compound  space group  system  measured  functional  remark  result
PtZrSi  Pnma, orthorhombic  -  volume 16.17 Å³/atom (295 K, diffraction)  r²SCAN  -  volume per atom 16 Å³/atom
CrSrO$_{4}$  Ia$\bar{3}$d, cubic  -  -  r²SCAN+rVV10  -  elastic shear modulus 25 GPa; elastic modulus 64 GPa
Ni$_{4}$TiAs$_{2}$ (110)  P4$_{2}$/mnm, tetragonal  -  -  r²SCAN  -  surface energy σ 1.5 J/m^2
CuNO3  R-3c  (11-26) surface  -  r²SCAN  may be polar  surface energy σ 0.3 J/m^2
Hf2Ge3Si  Amm2  (102) surface  -  r²SCAN  on the Si side of (102), next to Ge, Hf and Si  H$_{2}$ dissociated-state energy with the fragments next to each other (r2SCAN meta-GGA) 0.22 eV
Mg4Nb2O9  P-3c1  neutral Nb vacancy, Nb-rich  -  r²SCAN  -  formation enthalpy 15.3 eV
IrSiTe  Pbca, orthorhombic  -  -  r²SCAN+rVV10  -  mass per unit volume 10.13 g/cm^3; crystal binding energy relative to isolated atoms 5.53 eV/atom
Zr2Tl  P63/mmc  interstitial O  -  r²SCAN  in a cell of 18 atoms  O binding energy (one added atom) 4.39 eV; change in cell volume induced by one extra oxygen atom 6.6 Å3